DFT results

At the r2SCAN level, CaLaIrZn (Amm2) shows a mean atomic volume of 25 Å³/atom.
According to AM05, PbCdSSe (P63mc) has a mean atomic volume of 32 Å³/atom.
According to HISS, Ga5P3Sb2 (R3m) has a mean atomic volume of 23 Å³/atom.
At the r2SCAN level, RhPdZnIn (Cmm2) shows a mean atomic volume of 15 Å³/atom.
According to PBEsol, Zn3Ag (Cmmm) has a mean atomic volume of 15 Å³/atom.
At the PBEsol level, Sn8PbGe (P4/m) shows a mean atomic volume of 26 Å³/atom.
At the LDA level, Rb2ZnGeSe4 (I-42m) (biaxial ε∥ = -1%, (100) plane) shows a mean atomic volume of 26 Å³/atom.
According to PET-OMAD-S (machine-learned potential), SrAgZnGa2 (I-4m2) has a mean atomic volume of 20 Å³/atom.
According to LDA, Al3B2As5 (Imm2) has a mean atomic volume of 19 Å³/atom.
According to rMS-RPBEl, BaZn2PtAu (I4mm) has a mean atomic volume of 22 Å³/atom.
At the rev-vdW-DF2 level, LaNiBi2 (P4/nmm) shows a mean atomic volume of 26 Å³/atom.
At the CHGNet 0.3.0 (machine-learned potential) level, La4AlGa3 (Cm) (-2% biaxial strain in the (001) plane) (remark: doubtful: it relaxed to a cell whose proportions differ from the given one's by over 8%) shows a mean atomic volume of 28 Å³/atom.
According to PBEsol, Sc2Ru2Al (Immm) has a mean atomic volume of 17 Å³/atom.
At the SCAN+rVV10 level, ZrNbC (P-62m) shows a mean atomic volume of 14 Å³/atom.
At the PBEsol level, ZnInGaS4 (I-4) shows a mean atomic volume of 22 Å³/atom.
At the LDA level, TaRuCo (P63/mmc) shows a mean atomic volume of 13 Å³/atom.
At the r2SCANh level, Ba3As2P4N8O6 (P-1) shows a mean atomic volume of 14 Å³/atom.
At the HISS level, K2PbSb2 (Ibam) shows a mean atomic volume of 42 Å³/atom.
According to PBEsol, KRbTiF4Cl2 (Cm) has a mean atomic volume of 20 Å³/atom.
At the r2SCAN level, Ba2TaNbO6 (Fm-3m) shows a mean atomic volume of 14 Å³/atom.
According to r2SCAN+D3(BJ), Ga2PbBr6 (R3) has a mean atomic volume of 33 Å³/atom.
At the HSE06 level, KN3 (potassium azide) (R-3m) shows a mean atomic volume of 21 Å³/atom. When KN3 (I4/mcm) is measured, the volume is 16.62 Å³/atom (diffraction).
According to PBEsol, Hf2Mo (I4/mmm) has a mean atomic volume of 19 Å³/atom.
According to PBEsol, CsRbTl2Hg2S4 (P2) has a mean atomic volume of 33 Å³/atom.